Relaxed structures from a DFT study of Mn on Dy's site in Dy2O3 (Ia-3)

They can include metastable forms and reference structures, such as a clean host or a free molecule. Learned potentials proposed many of the starting structures, and made any amorphous part.

A periodic cell (Dy31MnO48, charge +4, net moment 2 μB), relaxed in HSE06 with forces of up to 0.11 eV/Å left:
80
Lattice="0 0 -10.5989 0 10.5989 0 10.5989 0 0" pbc="T T T"
Dy 7.838 2.332 -10.566
Dy 5.259 5.285 -10.59
Dy 10.593 5.319 -10.577
Dy 5.285 10.591 -10.586
Dy 2.658 2.975 -10.545
O 9.299 9.98 -9.746
O 9.623 0.802 -9.611
O 3.841 1.382 -9.556
O 6.817 3.93 -9.56
O 1.495 6.711 -9.54
O 1.284 9.788 -9.401
O 0.958 3.761 -9.226
O 6.321 6.805 -9.245
O 4.195 9.107 -9.233
O 6.708 1.075 -9.071
O 3.884 4.243 -9.097
O 9.224 6.59 -9.092
Dy 5.288 2.677 -8.254
Dy 0.078 7.998 -8.265
Dy 2.983 0.056 -7.963
Dy 2.305 5.318 -7.933
Dy 7.617 5.357 -7.935
Dy 8.161 0.012 -7.763
Dy 5.242 7.93 -7.609
Dy 0.081 2.707 -7.52
O 1.364 1.033 -6.778
O 9.244 4.281 -6.82
O 3.894 6.338 -6.785
O 6.619 9.533 -6.767
O 4.239 1.489 -6.675
O 6.36 3.838 -6.684
O 1.021 6.848 -6.687
O 9.513 9.122 -6.715
O 9.101 1.409 -6.423
O 6.776 6.687 -6.351
O 3.741 9.239 -6.366
O 1.473 3.923 -6.337
Dy 0.013 0.003 -5.286
Dy 2.673 2.316 -5.277
Dy 7.928 3.014 -5.308
Dy 5.29 5.303 -5.297
Dy 10.58 5.331 -5.287
Dy 2.645 7.614 -5.271
Dy 7.919 8.254 -5.295
Dy 5.245 10.584 -5.281
O 6.801 1.354 -4.279
O 3.811 3.919 -4.247
O 9.086 6.682 -4.22
O 1.476 9.227 -4.198
O 1.06 1.489 -3.887
O 9.573 3.787 -3.915
O 4.24 6.789 -3.92
O 6.344 9.092 -3.909
O 3.925 1.05 -3.777
O 6.679 4.256 -3.801
O 1.346 6.347 -3.778
O 9.226 9.592 -3.78
Dy 5.311 2.665 -2.991
Dy 10.556 7.926 -2.983
Dy 2.979 5.277 -2.656
Dy 7.544 10.534 -2.695
Dy 2.334 10.595 -2.685
Dy 8.293 5.256 -2.646
Dy 0.041 2.695 -2.324
Dy 5.27 7.92 -2.32
O 9.561 0.643 -1.489
O 1.366 4.203 -1.469
O 6.679 6.329 -1.473
O 3.916 9.545 -1.501
O 6.457 1.504 -1.372
O 9.541 6.767 -1.358
O 4.241 3.759 -1.349
O 0.929 9.212 -1.292
O 9.126 3.804 -1.021
O 3.786 6.656 -1.049
O 6.788 9.224 -1.018
O 1.424 1.187 -0.858
Mn 0.324 10.506 -0.2
Dy 7.855 7.561 -0.087
Dy 2.691 8.282 -0.028

A periodic cell (Dy31MnO48, charge +2, net moment 4 μB), relaxed in HSE06 with forces of up to 0.11 eV/Å left:
80
Lattice="0 0 -10.5989 0 10.5989 0 10.5989 0 0" pbc="T T T"
Dy 7.972 2.265 -10.573
Dy 2.622 2.97 -10.558
O 9.255 9.402 -9.786
O 3.838 1.377 -9.569
O 6.827 3.918 -9.561
O 1.501 6.725 -9.563
O 1.214 9.807 -9.463
O 9.779 1.333 -9.374
O 1.038 3.842 -9.221
O 6.35 6.821 -9.248
O 4.182 9.1 -9.224
O 6.714 1.039 -9.105
O 3.92 4.25 -9.11
O 9.235 6.438 -9.105
Dy 0.009 7.98 -8.372
Dy 5.324 2.668 -8.293
Dy 3.019 0.062 -7.952
Dy 7.624 5.316 -7.956
Dy 8.339 10.57 -7.987
Dy 2.312 5.323 -7.939
Dy 0.047 2.639 -7.632
Dy 5.29 7.941 -7.607
O 1.377 0.994 -6.803
O 9.249 4.239 -6.833
O 3.916 6.359 -6.78
O 6.686 9.559 -6.828
O 4.246 1.482 -6.689
O 6.354 3.812 -6.683
O 1.032 6.838 -6.692
O 9.58 9.102 -6.731
O 9.124 1.358 -6.417
O 1.496 3.904 -6.355
O 6.795 6.671 -6.353
O 3.776 9.25 -6.353
Dy 2.656 2.3 -5.276
Dy 7.954 2.975 -5.327
Dy -0.001 5.295 -5.311
Dy 5.297 5.294 -5.302
Dy 2.638 7.629 -5.276
Dy 7.951 8.287 -5.335
Dy 0.009 10.585 -5.292
Dy 5.307 10.59 -5.291
O 3.81 3.905 -4.258
O 6.822 1.35 -4.246
O 9.116 6.686 -4.241
O 1.498 9.234 -4.087
O 1.034 1.496 -3.885
O 9.554 3.775 -3.928
O 4.234 6.78 -3.93
O 6.363 9.093 -3.934
O 3.909 1.029 -3.761
O 6.676 4.24 -3.814
O 1.349 6.352 -3.781
O 9.231 9.551 -3.826
Dy 5.318 2.643 -2.982
Dy 10.533 7.922 -2.978
Dy 2.979 5.26 -2.663
Dy 8.283 5.273 -2.662
Dy 2.269 0.065 -2.576
Dy 7.618 10.547 -2.645
Dy 10.566 2.625 -2.257
Dy 5.29 7.932 -2.336
O 1.356 4.189 -1.497
O 6.683 6.356 -1.505
O 3.88 9.545 -1.498
O 6.421 1.493 -1.367
O 4.235 3.765 -1.36
O 9.559 6.769 -1.37
O 9.327 0.814 -1.305
O 3.79 6.659 -1.059
O 6.754 9.22 -1.055
O 0.821 9.299 -1.056
O 9.092 3.882 -1.041
O 1.247 1.278 -0.817
Dy 5.309 0.006 -0.013
Mn 10.493 0.102 -0.012
Dy 5.314 5.283 -0.013
Dy 10.592 5.29 -0.001
Dy 7.952 7.641 -0.047
Dy 2.719 8.27 -0.02

A periodic cell (Dy31MnO48, net moment 4 μB), relaxed in HSE06 with forces of up to 0.14 eV/Å left:
80
Lattice="0 0 -10.5989 0 10.5989 0 10.5989 0 0" pbc="T T T"
Dy 2.62 2.961 -10.563
Dy 7.979 2.27 -10.543
O 9.258 9.366 -9.747
O 3.819 1.377 -9.561
O 1.5 6.708 -9.569
O 6.806 3.93 -9.549
O 1.273 9.75 -9.293
O 9.558 1.535 -9.187
O 1.042 3.83 -9.216
O 6.359 6.829 -9.247
O 4.202 9.11 -9.233
O 6.667 1.027 -9.088
O 3.914 4.249 -9.104
O 9.236 6.412 -9.107
Dy 0.028 8.018 -8.373
Dy 5.303 2.654 -8.289
Dy 2.965 0.033 -7.981
Dy 8.349 0.024 -7.992
Dy 7.613 5.319 -7.953
Dy 2.3 5.318 -7.947
Dy 0.004 2.648 -7.606
Dy 5.287 7.965 -7.62
O 1.37 1.042 -6.776
O 9.229 4.262 -6.803
O 3.929 6.348 -6.803
O 6.68 9.563 -6.822
O 4.241 1.5 -6.674
O 6.348 3.806 -6.674
O 1.034 6.834 -6.695
O 9.566 9.109 -6.729
O 6.788 6.679 -6.355
O 3.779 9.239 -6.365
O 9.099 1.366 -6.339
O 1.518 3.939 -6.331
Dy 2.647 2.295 -5.274
Dy 7.951 2.987 -5.3
Dy 0 5.297 -5.301
Dy 5.299 5.296 -5.301
Dy 2.647 7.607 -5.301
Dy 7.952 8.299 -5.327
Dy 5.299 10.596 -5.301
Dy 10.598 10.597 -5.3
O 9.081 6.655 -4.271
O 1.499 9.228 -4.264
O 6.818 1.355 -4.238
O 3.81 3.915 -4.246
O 1.032 1.485 -3.873
O 9.565 3.76 -3.907
O 4.25 6.787 -3.927
O 6.357 9.094 -3.927
O 3.918 1.031 -3.779
O 6.669 4.247 -3.798
O 1.369 6.331 -3.799
O 9.227 9.551 -3.824
Dy 5.312 2.629 -2.981
Dy 10.595 7.946 -2.995
Dy 8.299 5.275 -2.655
Dy 2.985 5.274 -2.648
Dy 2.249 10.57 -2.61
Dy 7.635 10.563 -2.621
Dy 5.294 7.94 -2.312
Dy 10.568 2.576 -2.229
O 1.362 4.181 -1.495
O 6.685 6.345 -1.497
O 3.932 9.567 -1.513
O 6.395 1.484 -1.368
O 4.239 3.765 -1.355
O 9.556 6.764 -1.385
O 1.04 9.059 -1.414
O 9.326 0.843 -1.307
O 3.792 6.664 -1.053
O 9.098 3.886 -1.031
O 6.78 9.217 -1.041
O 1.342 1.229 -0.855
Dy 2.619 8.323 -0.059
Dy -0.001 5.297 -0.002
Dy 5.299 5.297 -0.001
Dy 7.978 7.634 -0.037
Mn 0.001 10.596 0
Dy 5.3 10.596 -0.001
